First-principles data

With PBEsol+D3(BJ), we obtain for MgCdSe$_2$(010) in Pmn2$_1$ (8.5 Å thick) an ionization energy of 6.22 eV.

With LDA, we obtain for hexagonal Y$_2$O$_2$S(11$\bar{2}$0) (5.6 Å thick) an ionization energy of 4.45 eV.

With HSE06@PBE, we obtain for 3C-AlN(110) (6.2 Å thick) an ionization energy of 6.64 eV. In experiments on AlN (P63mc), the ionisation energy is 9.5 eV (air-exposed epitaxial film, unchanged after sputter and anneal, synchrotron ARUPS).

Calculations on stannite Cu$_2$CdGeSe$_4$(100) in I$\bar{4}$2m (14.3 Å thick) with GGA-PBEsol yield an ionization energy of 5.62 eV.

Calculations on a freestanding sheet of Mo$_4$Se$_3$STe$_4$ with HSE06 (remark: doubtful) yield an ionization energy of 5.10 eV.

With HSE06, we obtain for TiO$_2$-II(001) in Pbcn (12.2 Å thick) an ionization energy of 7.87 eV. Experimentally, TiO2 (P42/mnm) has an ionisation energy of 7.36 eV (single crystal, (001) face, photoelectron spectroscopy).

With r²SCAN, we obtain for zinc-blende CdO(110) (3.5 Å thick) an ionization energy of 5.83 eV.

Calculations on rutile SnO$_2$(001) in P4$_2$/mnm (8.0 Å thick) with PBE+D3 yield an ionization energy of 6.43 eV. When SnO2 (P42/mnm) is measured, the ionisation energy is 7.9 eV (valence band maximum relative to vacuum).

Calculations on zinc-blende GaSb(110) in F$\bar{4}$3m (13.0 Å thick) with HSE06 yield an ionization energy of 4.85 eV. In the lab, the (110) surface of GaSb (F-43m) shows an ionisation energy of 4.79 eV (single crystal, (110) face, 1x1 surface).

Calculations on In$_2$GaAlN$_4$(11$\bar{2}$0) in R3m (8.3 Å thick) with SCAN yield an ionization energy of 5.37 eV.

With GGA-PBEsol, we obtain for HgZnSeTe(11$\bar{2}$0) in P3m1 (8.5 Å thick) an ionization energy of 5.28 eV.

With WC, we obtain for a (110) film of HgSe (about 9 Å thick) an ionization energy of 5.29 eV.

With HSE06@PBE, we obtain for a freestanding sheet of molybdomenite (PbSeO$_3$) (2 ML) an ionization energy of 6.76 eV.

With HSE06@PBE, we obtain for the (110) surface of zinc-blende ZnSe in F-43m (12.2 Å film) an ionization energy of 6.39 eV. Measurements on it find an ionisation energy of 6.82 eV ((110) face).

Calculations on Ge$_2$Sb$_2$Te$_5$(100) in P$\bar{1}$ (10.2 Å thick) with LAK yield an ionization energy of 4.39 eV.

With r²SCAN, we obtain for chalcopyrite CuInS$_2$(110) (7.8 Å thick) an ionization energy of 5.20 eV. In experiments on CuInS2 (I-42d), the ionisation energy is 5.05 eV.

With revPBE+D3(BJ), we obtain for Na3As-type Rb$_3$Sb(0001) (22.3 Å thick) an ionization energy of 1.97 eV. Experimentally, Rb3Sb (P63/mmc) has an ionisation energy of 2.2 eV (film, effective photoemission threshold of photocathode).

Calculations on a neutral Te vacancy in a sheet of InTe (36-atom cell) with GGA-PBEsol yield an ionization energy of 5.27 eV.

With HSEsol, we obtain for TiGe$_2$O$_6$(001) in C2 (17.3 Å thick) an ionization energy of 9.64 eV.

Calculations on the (11-20) surface of MgZnO2 in R3m (6.5 Å film) with WC yield an ionization energy of 5.68 eV.

Calculations on In$_3$PAsSb(100) in Imm2 (11.1 Å thick) with GGA-PBEsol yield an ionization energy of 4.60 eV.

With PBE+U, we obtain for a sheet of MnOF in Pnma (1 layer) an ionization energy of 7.62 eV.

Calculations on NaGeN(11$\bar{2}$0) in P6$_3$mc (9.3 Å thick) with GGA-PBE yield an ionization energy of 3.10 eV.

With PBE+D3, we obtain for In$_4$GaP$_2$As$_3$(11$\bar{2}$0) in R3m (4.2 Å thick) an ionization energy of 5.24 eV.